Simulation summary

formula & space group & case & method & remark & volume [Å³ per atom] & experimental value \\
\hline
α-CoI2 & P-3m1 & - & DFT (LDA) & not the ground state; doubtful & 23.8 & - \\
cubic V$_6$PtSi & Pm-3 & -0.75% equibiaxial strain in (001) & PET-OMat-S (machine-learned potential) & - & 13.3 & - \\
cubic Be$_2$Ti & Fd-3m & under 9 GPa pressure & DFT-PBEsol & - & 10.2 & - \\
tetragonal ordered TiGa$_{0.5}$Al$_{0.5}$ & P4/mmm & +2.25% equibiaxial strain in (001) & MACE-MPA-0 (machine-learned potential) & - & 16.2 & - \\
trigonal ordered Ga$_{0.5}$Al$_{0.5}$P & P3m1 & under 2 GPa pressure & PET-OMAD-S (machine-learned potential) & - & 19.8 & - \\
tetragonal Al$_3$NAs$_2$ & I-4m2 & - & PBE+D3(BJ) & - & 17.7 & - \\
LiGaS2 & Cm & - & DFT-PBEsol & - & 20.0 & LiGaS2 (Pna21): volume 20.01 Å³/atom (diffraction) \\
tetragonal BaZnCd$_2$O$_4$ & P4/mmm & - & DFT-PBE & - & 16.0 & - \\
TiTaAl6 & P4/mmm & - & DFT-PBE & - & 15.9 & - \\
trigonal PbCdTe$_2$ & P3m1 & - & PET-OMAD-S (machine-learned potential) & - & 39.7 & - \\
monoclinic ScInAl$_4$N$_6$ & Cm & - & PET-OMat-S (machine-learned potential) & - & 12.0 & - \\
orthorhombic Ga$_3$AlSb$_3$As & Amm2 & - & CHGNet 0.3.0 (machine-learned potential) & - & 28.0 & - \\
NiAs-type TiTe & - & - & DFT-PBEsol & - & 20.4 & volume 20.34 Å³/atom (diffraction) \\
monoclinic BiSb$_3$SeTe$_5$ & Cm & -2.4% equibiaxial strain in (100) & MACE-MPA-0+D3(BJ) (machine-learned potential) & - & 30.6 & - \\
trigonal WPtS$_2$Se$_2$ & P3m1 & - & rev-vdW-DF2 & - & 20.2 & - \\
double perovskite Ba$_2$ZnMoO$_6$ & - & -1.5% equibiaxial strain in (001) & DFT-PBEsol & - & 13.0 & - \\